DFT results

Task: estimate the PET-OMat-S (machine-learned potential) result for ordered In0.75Al0.25P (I-42m).
Answer: E − E(P-4m2 ordering) -8.840 meV per atom

In experiments on MnAs (Pnma), the volume is 16.73 Å³/atom (diffraction).
Task: estimate the r2SCAN result for MnAs (manganese arsenide) (P63/mmc) (initial structure: P63/mmc) (remark: doubtful).
Answer: cell volume per atom 17 Å^3/atom

Task: estimate the LAK result for Bi2Na2Se3S (Imm2) (remark: doubtful: it includes the strain energy of another functional's geometry).
Answer: E_f -0.7 eV atom⁻¹

Task: estimate the PBE result for GaInAsSb (P3m1) (lattice fixed to that of InAlAsSb).
Answer: B_0 46 GPa

In the lab, TiO2 (anatase, I41/amd) shows a hole mass of 0.8 m_e.
Task: estimate the AM05 result for TiO2 (titanium dioxide) (P6222) (remark: doubtful).
Answer: hole conductivity effective mass (directional harmonic mean) 1.666 m_e

As measured, Si3N4 (P63/m) has a formation enthalpy of -828 kJ/mol (powder, 298.15 K, fluorine combustion calorimetry).
Task: estimate the PET-MAD-S 1.6 (machine-learned potential) result for beta-silicon nitride.
Answer: E_f -1.3 eV atom⁻¹

Q: What does PBE give for MgNi2P (Pnma) (+0.5% uniaxial strain along [001])?
A: The near-Fermi-level density of states (DOS, window half-width ≈ 0.4 eV) is 0.385 states/eV per atom.

Task: estimate the PET-OMat-S (machine-learned potential) result for W2CoNi (Pmmm).
Answer: E_f 0.1 eV atom⁻¹

Q: What does PET-OMat-S (machine-learned potential) give for half-Heusler yttrium platinum bismuthide?
A: The cell volume per atom is 26 Å^3/atom.

Q: What does PBE give for ScNbO4 (P-4m2) (at 2 GPa)?
A: The cell volume per atom is 11 Å^3/atom.

Task: estimate the MACE-MPA-0 (machine-learned potential) result for ordered InP0.75As0.25 (Amm2).
Answer: cell volume per atom 27 Å^3/atom

Q: What does PBEsol give for a two-dimensional structure of As2Se3 (arsenic triselenide) (in-plane ε_xx = ε_yy = +2.4%)?
A: The calculated bandgap is 1.6 eV.

Q: What does HSE06@PBE give for Li2TaNbO6 (Fm-3m)?
A: The calculated bandgap is 3.8 eV.

Experimentally, unstrained NbSrO3 (Pnma) has a volume of 13.07 Å³/atom (diffraction).
Task: estimate the SevenNet-l3i5 (machine-learned potential) result for cubic NbSrO3 (-1.5% biaxial strain parallel to (110)).
Answer: cell volume per atom 13 Å^3/atom

Task: estimate the PBEsol+SOC result for a two-dimensional structure of SnTi2ZrS8 (in-plane ε_xx = ε_yy = +1%).
Answer: ionisation energy 6.2 eV

Task: estimate the LAK result for W2Ta2CN3 (Cm) (remark: doubtful: it includes the strain energy of another functional's geometry).
Answer: E_f -0.3 eV atom⁻¹

Q: What does PBEsol give for In4Cu3Au (P2/m)?
A: The cell volume per atom is 19 Å^3/atom.

Q: What does LDA give for FeSc6Te2 (P-62m)?
A: The near-Fermi-level density of states (DOS, window half-width ≈ 0.2 eV) is 1.087 states/eV per atom.

Q: What does PBE+D3(BJ) give for VWMo2S8 (P3m1) (on the lattice of NbWMo2S8)?
A: The mean nearest-neighbour (NN) spacing is 2.396 angstrom and the ⟨d_NN⟩ (V site, 6-fold coordination) is 2.356 angstrom.

Task: estimate the TASK result for GaAlAs2 (R3m) (on the lattice of GaAlP2).
Answer: calculated E_g^dir 2.494 eV

Q: What does PET-OMat-S (machine-learned potential) give for In6N2As3Sb (P3m1) (uniaxial strain ∥ [11-20]: -3%)?
A: The E_strained − E_unstrained is 3.565 meV per atom and the uniaxial stress (tension positive) is -1.464 GPa.

Task: estimate the PBEsol result for Ca2TiSnO6 (P4/mmm) (at 6 GPa).
Answer: cell volume per atom 12 Å^3/atom

Task: estimate the r2SCAN result for a two-dimensional structure of SnHfSe4 (in-plane ε_xx = ε_yy = +1%).
Answer: vacuum work function 6.2 eV

Q: What does PBE give for TaZrSi2 (Pmmm) (under 16 GPa pressure)?
A: The near-Fermi-level density of states (DOS, window half-width ≈ 0.2 eV) is 0.520 states/eV per atom.